{"compound": "LaCu2GeSi", "space_group": "I4mm", "method": "r2SCAN", "density of states within about 0.2 eV of the Fermi level [states/eV per atom]": 0.277}
{"compound": "Hf8Fe3Ni", "space_group": "P422", "method": "HSE06", "density of states within about 0.4 eV of the Fermi level [states/eV per atom]": 0.586}
{"compound": "PdNiSn4", "space_group": "P4/mmm", "method": "r2SCAN", "lowest optical phonon at the zone centre (negative if imaginary) [cm⁻¹]": 73.34}
{"compound": "ilmenite-type CaSnO3", "method": "MACE-MPA-0+D3(BJ) (machine-learned potential)", "energy of formation [eV/atom]": -2.54}
{"compound": "Ba3Hf2O7", "space_group": "I4/mmm", "system": "(100)-plane biaxial strain: +1.5%", "method": "PBEsol", "remark": "without LO-TO splitting", "top optical phonon [cm-1]": 639}
{"compound": "ScTi2TaO8", "space_group": "I-4m2", "method": "r2SCAN", "energy of formation [eV/atom]": -3.24}
{"compound": "TaW3Mo4", "space_group": "Pmmm", "system": "(100)-plane biaxial strain: -1.5%", "method": "EAM (force field)", "lowest optical phonon at the zone centre (negative if imaginary) [cm⁻¹]": 96.96}
{"compound": "ordered Ta0.25Nb0.75S2", "space_group": "R3m", "method": "HSE06+D3(BJ)", "energy of formation [eV/atom]": -1.28}
{"compound": "ordered In1.5Al0.5S3", "space_group": "R3", "method": "PBEsol", "hole mass (harmonic mean over directions) [m_e]": 0.670}
{"compound": "FrInTe2", "space_group": "P63/mmc", "method": "PET-MAD-S 1.6 (machine-learned potential)", "bulk modulus [GPa]": 29}
{"compound": "BeBiO3", "space_group": "R3", "method": "r2SCAN", "remark": "without LO-TO splitting", "top optical phonon [cm-1]": 821}
{"compound": "ordered Hf2In0.5Al0.5", "space_group": "P-6m2", "method": "PBEsol", "elastic constant C33 [GPa]": 223.3, "elastic constant C44 [GPa]": 56.24, "Poisson's ratio (Hill average)": 0.295, "longitudinal speed of sound in a polycrystal [km/s]": 4.046, "transverse speed of sound in a polycrystal [km/s]": 2.180, "elastic Debye temperature [K]": 266.2}
{"compound": "LaYO3", "space_group": "R-3", "method": "PBEsol", "volume [Å³/atom]": 15.7}
{"compound": "CsOsF6", "space_group": "R-3", "system": "+1.5% [1-100] uniaxial strain", "method": "HSE06", "remark": "doubtful: two programs disagree under PBEsol", "shortest distance from Cs to its first shell of neighbours [Å]": 3.192, "longest distance from Cs to its first shell of neighbours [Å]": 3.385, "mean transverse strain [%]": -0.255}
{"compound": "scheelite-type ZrGeO4", "system": "(001)-plane biaxial strain: +4.5%", "method": "PBEsol", "energy relative to the unstrained cell [meV/atom]": 55.12, "mean in-plane stress, positive in tension [GPa]": 17.52}
{"compound": "ScCuTe2", "space_group": "P-421m", "method": "r2SCAN", "remark": "doubtful", "static permittivity": 24.1}
{"compound": "NaAgGa2Te4", "space_group": "I-4", "system": "(001)-plane biaxial strain: -0.75%", "method": "PET-OMat-S (machine-learned potential)", "energy relative to the unstrained cell [meV/atom]": 0.401, "mean in-plane stress, positive in tension [GPa]": -0.246}
{"compound": "Cd2Hg2SeS2Te", "space_group": "Pm", "method": "r²SCAN+D3(BJ)", "remark": "doubtful: it includes the strain energy of another functional's geometry", "energy of mixing from Cd2Hg2Se3Te and Cd2Hg2S3Te in the Pm structure [meV/atom]": -0.291}
{"compound": "TiCuAl2", "space_group": "R3m", "method": "OFR2", "volume [Å³/atom]": 14.7}
{"compound": "wurtzite ZnTe", "system": "(10-10)-plane biaxial strain: +2.4%", "method": "r2SCAN", "remark": "without LO-TO splitting", "top optical phonon [cm-1]": 172, "lab value": "unstrained ZnTe (F-43m): highest zone-centre phonon = 176.8 cm⁻¹ (inelastic neutron scattering at room temperature)"}
{"compound": "HfNb2Si2C5", "space_group": "P3m1", "method": "PBEsol", "elastic constant C33 [GPa]": 383.0, "elastic constant C44 [GPa]": 17.35, "Poisson's ratio (Hill average)": 0.372}
{"compound": "SrTa2S5O", "space_group": "Cm", "system": "+1% uniaxial strain along [001]", "method": "PBEsol", "energy relative to the unstrained cell [meV/atom]": 0.204, "uniaxial stress, positive in tension [GPa]": 0.306}
{"compound": "BeMgSi2As4", "space_group": "I-42m", "method": "PET-OMAD-S (machine-learned potential)", "energy of formation [eV/atom]": -0.18}
{"compound": "TaZrWMo", "space_group": "P4mm", "method": "PBEsol", "remark": "without LO-TO splitting", "top optical phonon [cm-1]": 228}